First-principles data

optPBE-vdW predicts that a Pt_Co center in Sn3CoFe2 (space group Cmmm) (1-in-6 replacement) has a density of states within about 0.4 eV of the Fermi energy of 1.062 states/eV per atom, a degree of spin polarisation around E_F of -40.11 %, a total spin magnetic moment of the cell of 25.27 Bohr magnetons and a largest local magnetic moment (spin contribution) of 1.972 Bohr magnetons. r2SCAN gives a Pd_Ir center (next to 12 Ir) in Ir7Mo (space group Fm-3m) (1-in-28 replacement) a density of states within about 0.4 eV of the Fermi energy of 0.764 states/eV per atom. WC gives a (110)-oriented film of AlInPd2 (ca. 9 Å thick, outermost aluminum exchanged for hafnium) an electron work function of 4.18 eV. r²SCAN0 predicts that a neutral Se_i center in Sb2Se (space group P-3m1) (36 atoms/cell) has a computed largest eigenvalue gap in the neighborhood of the Fermi level of 0.278 eV and a computed occupied-unoccupied gap of 0.278 eV. r²SCAN+D3(BJ) gives montroydite (HgO) an a-axis lattice constant of 6.640 Å, a lattice parameter b of 5.531 Å and a unit cell dimension c of 3.540 Å. Experiment gives it a = 6.613, b = 5.521, c = 3.522 Å (diffraction, on the paper's own axes). MS1 gives PbTe2(100) surface (space group I4/mcm) (slab thickness = 3.4 Å) (remark: doubtful: it includes the strain energy of another functional's geometry) a specific surface energy of 0.33 J/m^2. r2SCAN gives NiRuCaSi2(100) surface (space group I-4m2) (slab thickness = 5.9 Å) an average nearest-neighbor distance ⟨d_NN⟩ of 2.448 Å, a film thickness (nucleus to nucleus) of 4.156 Å and a minimum nearest-neighbour distance of 2.254 Å. N12-SX predicts that CdO(110) surface (space group I4/mcm) (slab thickness = 10.8 Å) has a computed lowest direct bandgap of 2.105 eV. Measurements on bulk CdO (Fm-3m) find a smallest direct gap of 2.28 eV. r2SCAN predicts that MnCuSrSe3 (space group Cmcm) has a density of states within about 0.4 eV of the Fermi energy of 0.436 states/eV per atom, a degree of spin polarisation around E_F of 72.46 % and a largest local magnetic moment (spin contribution) of 4.242 Bohr magnetons. r2SCAN predicts that CoIrTiGe (space group I-4m2) has an E_f of -0.54 eV atom⁻¹. PBEsol predicts that a neutral N_i center in CrHf5N6 (space group P2/m) (24 atoms/cell) has a density of states within about 0.4 eV of the Fermi energy of 0.314 states/eV per atom, a degree of spin polarisation around E_F of -5.38 % and a total spin magnetic moment of the cell of 3.171 Bohr magnetons. r2SCAN predicts that Al9PdAg5 (space group R3) has an average volume per atom of 17.3 A^3/atom. PBEsol gives ZnCaBa (space group C2/m) an average volume per atom of 36.6 A^3/atom. GAM predicts that a neutral Pd vacancy (site 2 of 2) in Mg4Pd3Au (space group R-3m) (32-atom cell, from the pure elements) (remark: doubtful: it includes the strain energy of another functional's geometry) has an energy of formation of 2.32 eV. r2SCAN gives Zn3AlAu2Sc3 (space group Cm) a density of states within about 0.4 eV of the Fermi energy of 0.523 states/eV per atom. HSE06 predicts that a neutral S vacancy (site 1 of 4) in Ca2GeS4 (space group P21) (28-atom cell) has a largest displacement magnitude among host-lattice atoms of 0.546 Å.